- ordered Mg₀.₇₅Hg₀.₂₅S (P4̄3m, no. 215): SCAN enthalpy of formation -1.32 eV/atom
- magnesium sesquicarbide (Pnnm, no. 58): HSE06 cell volume per atom 12.5 A^3/atom
- ordered Ir₃Sn₀.₅Ge₀.₅ (I4̄2m, no. 121): r2SCAN cell volume per atom 15.0 A^3/atom
- Ca₂YSe₃ (P3̄m1, no. 164): r2SCAN calculated density 4.469 g/cm³, average nearest-neighbour interatomic distance 2.920 angstrom, lattice parameter a 4.127 angstrom, cell length c 10.22 angstrom, Se-site bond length averaged over the 6 nearest neighbours 2.930 angstrom
- AgGa₂PSe₂ (I4̄m2, no. 119): TASK lowest photon energy hν with α ≥ 10 μm⁻¹ 2.930 eV, reflectivity at 589 nm 23.31 %, refractive index at 589 nm 2.860, Im(ñ) at 589 nm 0.132, refractive index at 193 nm 2.344, Im(ñ) at 193 nm 1.763
- Li2TiI6 (P-31m): PET-OMAD-S+D3(BJ) (machine-learned potential) VRH shear modulus G 14.34 GPa, Young's modulus E in the Hill approximation 35.69 GPa, C11 47.06 GPa, C12 15.25 GPa, C13 10.34 GPa, C33 44.02 GPa
- C₅H₄N₂O₃Se₂ (P1̄, no. 2): r²SCAN+D3(BJ) orientationally averaged effective hole mass (harmonic average) 2.232 m_0
- TeSe (F4̄3m, no. 216): HSE06 (remark: doubtful: it includes the strain energy of another functional's geometry) enthalpy of formation 0.67 eV/atom
- K₃Ag₂AuAs₂ (C2/m, no. 12), +2.4% biaxial strain in the (001) plane: r2SCAN maximum first-shell bond length around arsenic 2.550 angstrom, strain along the (001) plane normal -1.725 %
- Cs2MnF4 (I4/mmm): HISS (remark: not the ground state) magnetization M 0.71 μB per atom
- PtAg3Ga4 (R3): HSE06 electronic density of states near the Fermi level (within about 0.2 eV) 0.263 states/eV per atom
- Mn₂Ag₂AsS₆ (C2/c, no. 15): PBEsol (remark: doubtful: the cells may differ in a second way, such as a distortion that only some of them made, so their differences needn't come from the stated change) maximum local spin moment 2.234 μ_B, energy difference ΔE with respect to the C2/m arrangement having 67% dissimilar-atom pairs -26.86 meV/atom
- Nb₅Ni₂ (I4/mmm, no. 139): MACE-MPA-0 (machine-learned potential) (remark: without LO-TO splitting) highest phonon wavenumber at q = 0 (without LO–TO splitting) 220 1/cm
- CuAl₈ (I4/mmm, no. 139): PET-OMat-S (machine-learned potential) incompressibility 79 GPa
- Fe₃CoPt₄ (C2/m, no. 12): r²SCAN-L magnetization M 1.53 μB per atom
- CaAs (F4̄3m, no. 216): MS-PBEl cell volume per atom 39.6 A^3/atom [experiment: CaAs (P-62m): volume = 26.39 Å³/atom (diffraction)]
- Ga₂AlN₃ (P3m1, no. 156), -2% biaxial strain in the (0001) plane: GW (G0W0@HSE06) theoretical bandgap 4.47 eV [experiment: Ga2AlN3 (alloy, P63mc): band gap = 4.09 eV (film, photoluminescence peak)]
- ordered Sr₀.₅Ca₀.₅AuAl (P3̄m1, no. 164): PET-OMat-S (machine-learned potential) VRH shear modulus G 15.55 GPa, Young's modulus E in the Hill approximation 41.56 GPa, C11 95.06 GPa, C12 53.59 GPa, C13 42.19 GPa, C33 33.01 GPa
- Rh3Ni5 (Cmmm): TM electronic density of states near the Fermi level (within about 0.2 eV) 1.496 states/eV per atom, spin polarisation near the Fermi level -30.64 %, maximum local spin moment 0.781 μ_B
- TiHf₂NbO₈ (Cm, no. 8), +1.2% uniaxial strain along [001]: r2SCAN (remark: doubtful: the average over energy may be far from the value at the Fermi level itself, and can even change the other way) electronic density of states near the Fermi level (within about 0.4 eV) 0.532 states/eV per atom
- ZnIr₂Ge (Fm3̄m, no. 225): vdW-DF2 incompressibility 151 GPa
- CrAu₂Ni (I4̄m2, no. 119), -2.4% uniaxial strain along [110]: PBEsol lattice parameter a 3.782 angstrom, cell length c 7.999 angstrom, calculated density 14.66 g/cm³, average nearest-neighbour interatomic distance 2.639 angstrom, minimum first-shell distance around Au 2.639 angstrom, maximum first-shell bond length around gold 2.752 angstrom
- B4 magnesia: r2SCAN orientationally averaged effective hole mass (harmonic average) 1.096 m_0
- Ti₂AlCN₂ (I4mm, no. 107), at 8 GPa: HSE06 theoretical bandgap 0.00 eV
- ordered In₀.₅Ga₀.₅TaO₄ (Cm, no. 8): PET-OMat-S (machine-learned potential) cell volume per atom 13.8 A^3/atom
- lead metatantalate (Pmma, no. 51): M08-SO theoretical bandgap 6.69 eV
- Fr₄MgP₂ (R3̄m, no. 166): PET-MAD-S 1.6 (machine-learned potential) VRH shear modulus G 4.95 GPa, Young's modulus E in the Hill approximation 13.40 GPa, C11 23.11 GPa, C12 13.59 GPa, C13 8.14 GPa, C33 30.50 GPa
- Sr₂Sn₃O₈ (C2/m, no. 12): rigid-ion Morse (force field) cell volume per atom 15.2 A^3/atom
- NbCr6Mo (P4/mmm): PBEsol electronic density of states near the Fermi level (within about 0.2 eV) 0.553 states/eV per atom
- Gd2Zn2Cu (C2/m): HSE06 cell volume per atom 21.8 A^3/atom
- AuAg₂In₂ (I4mm, no. 107): rMS-RPBEl (remark: doubtful: it includes the strain energy of another functional's geometry) enthalpy of formation -0.06 eV/atom
- PtNb₂S₄Se₂ (C2/m, no. 12), -1.2% biaxial strain in the (010) plane: HSE06+D3(BJ) electronic density of states near the Fermi level (within about 0.2 eV) 0.129 states/eV per atom